Simulation summary

compound, symmetry, case, functional, remark, calculated band gap [eV], expt.
c-boron monophosphide, -, uniaxial strain ∥ [111]: +1.5%, PBE+D3(BJ), -, 1.18, "unstrained BP (F-43m): band gap = 2.2 eV (powder, optical spectroscopy)"
NaNCO, #160, -, GW (G₀W₀@PBE), -, 7.69, -
rock-salt HfN, Fm-3m, +3% uniaxial strain along [001], optB86b-vdW, -, 0.00, "unstrained HfN (Fm-3m): band gap = 0 eV (a metal, no gap)"
HgNa₂O₂, #139, -, PBE, -, 1.79, -
CsCl-type InRh, -, -, PBE, -, 0.00, -
ScAlN2, P-4m2, "+1.5% biaxial strain in the (100) plane, other dimensions held", GLLB-SC, -, 4.50, -
HfSiC₂, #160, +2.4% (0001) biaxial strain, HSE06, -, 2.15, -
PdMoSi₂, #123, -, LDA, -, 0.00, -
C15 Rh₂Y, -, -, LDA, -, 0.00, -
NaYS₂ (sodium yttrium sulfide), #166, -, HSE06@PBE, -, 3.33, "NaYS2 (R-3m): optical gap = 4.01 eV (at room temperature, from photoluminescence excitation spectra, on an Eu-doped single crystal)"
C (carbon), #227, +2% (001) biaxial strain, HSE06@PBE, -, 4.51, "unstrained C (diamond, Fd-3m): band gap = 5.5 eV (300 K)"
fergusonite LaNbO4, C2/c, at 8 GPa, PBEsol, -, 3.57, "LaNbO4 (C2/c): optical gap = 4.35 eV (from a fit that allows for excitons, at an unstated temperature, by diffuse reflectance, on a powder)"
C14 Os₂Y, -, -, PBE, -, 0.00, "band gap = 0 eV (a metal, no gap)"
TiAlN2, I-42d, -, PBEsol, -, 0.00, -
rock-salt SrO, Fm-3m, -1% biaxial strain in the (111) plane, GW (G₀W₀@PBE), -, 4.88, unstrained SrO (Fm-3m): band gap = 5.8 eV
perovskite caesium cadmium fluoride, -, -, HSE06@PBE, -, 5.26, -
cubic barium dichloride, -, -, PBE, -, 5.49, -
zinc-blende aluminium phosphide, #216, -, PBE, -, 1.63, band gap = 2.45 eV (300 K)
rock-salt muriate of potash, -, -, GW (G₀W₀@PBE), -, 8.18, optical gap = 7.8 eV (lowest absorption peak)
zinc-blende ZnO, -, -1.2% (001) biaxial strain, PBE, -, 0.61, "unstrained ZnO (zinc blende, F-43m): band gap = 3.27 eV"
B1 lithium chloride, -, -3% (110) biaxial strain, r²SCAN, doubtful, 7.26, "unstrained LiCl (NaCl structure, Fm-3m): band gap = 9.4 eV"
rock-salt SrSe, Fm-3m, at 2 GPa, PBE0, -, 4.02, "SrSe (NaCl type, Fm-3m) at ambient pressure: band gap = 3.81 eV (single crystal, 2 K, indirect, X conduction band to Gamma valence band)"
Al₂GaP₃, #119, uniaxial strain ∥ [001]: +1.6%, r2SCAN+D3(BJ), -, 1.85, -
TiSiC₂, #115, -, vdW-DF-cx, -, 0.31, -